DFT results

NaMnF4 (space group P2_1/c, No. 14) was studied in r²SCAN, where its theoretical bandgap energy equals 1.58 eV. Within r²SCAN, ThCu5Al7 (space group Imm2, No. 44) is found to have a majority-minus-minority spin polarisation of the current of 0.00 %, a minimum plasma energy ħω_p over all directions of 3.27 eV, an ω_p (maximum over directions) of 4.45 eV, a ρλ product of 21.6 10⁻¹⁶ Ω m², a (ρλ)_min (best transport axis) of 16.3 10⁻¹⁶ Ω m² and a resistivity × electron MFP, worst axis of 30.2 10⁻¹⁶ Ω m². Within derived from HSE06, and from the study of doping limits (r2SCAN+rVV10, against HSE06's band edges), AgCuZnSnSe4 (space group I-4, No. 82) is found to have a separation of the n-type and p-type Fermi-level pinning energies of 0.52 eV. YWB4 (space group Pbam, No. 55) was studied in r²SCAN, where its r2SCAN full-QHA average linear CTE at room temperature equals 5.2 10⁻⁶/K and its percentage of the positive CTE contribution offset by negative-Grüneisen modes at room temperature (r2SCAN) equals 0.00 %. Within r2SCAN+rVV10, In2Zr3Te6 (space group C2/m) is found to have a density ρ of 6.23 g/cm³, an energy relative to the most stable decomposition products of 54 meV/atom, a cohesive energy of the solid of 4.29 eV atom⁻¹ and a D(E_F) of 0.45 per eV per atom. MgAl2GeN4 (space group I-42m, No. 121) was studied in r2SCANh, where its total magnetic moment per atom equals 0.00 μ_B/atom. ordered CuSn0.125Ge0.875ON (space group Cm, No. 8) (pH: 7) was studied in a Pourbaix diagram (r2SCAN, with tabulated energies of ions and oxides), where its Pourbaix decomposition energy at pH 7 and 1.23 V equals 1.34 eV atom⁻¹, its fraction of atoms, not counting oxygen and hydrogen, that pass into solution or the gas phase at pH 7 and a potential of 1.23 V equals 62 % and its V(O-containing solid products)/V(parent) at pH 7, E = 1.23 V equals 0.5. Within r²SCAN, Na5SbO5 (space group C2/m, No. 12) is found to have a total magnetic moment per atom of 0.00 μ_B/atom. P4S6 (tetraphosphorus hexasulfide) (space group P2_1/c, No. 14) was studied in GW (G₀W₀@r2SCAN), where its theoretical bandgap energy equals 3.61 eV. Within r²SCAN, FeB-type titanium monoboride is found to have a crystal elongation from the Wulff construction of 1.06, a flatness of the equilibrium crystal shape of 1.01, a fractional area of the dominant set of symmetry-equivalent faces on the Wulff polyhedron of 24 %, a weighted surface energy γ̄ (Wulff shape) of 3.059 J/m², a formation energy of a 5 nm nanoparticle of -0.637 eV atom⁻¹ and a Wulff shape sphericity Ψ of 0.95. Within PBEsol-1/2, CdGa2SnAs4 (space group I-42m) is found to have a direct–fundamental bandgap difference ΔE_g (PBEsol-1/2) of 0.00 eV. The point defect Al_i in ZnBeGe2N4 (space group I-4, No. 82) was studied in MS2 (remark: with one Be atom pushed out of its site), where its V(host + one Al atom) − V(host) equals 19.5 Å3. Within r2SCAN+rVV10, the point defect V_Ga⁰ in CuGa2AsTe2 (space group I-4m2, No. 119) is found to have a change in total cell magnetization due to one vacancy of 0.00 Bohr magnetons. Zn8Ga15BO32 (space group R-3m, No. 166) was studied in r2SCANh, where its formation energy per atom equals -1.99 eV atom⁻¹. Within HSEsol, NaCu11Nb4Te16 (space group I-42m) is found to have a theoretical bandgap energy of 1.56 eV. the Zr3Al2N (110) surface (space group P4_132, No. 213) was studied in r²SCAN, where its workfunction equals 3.82 eV.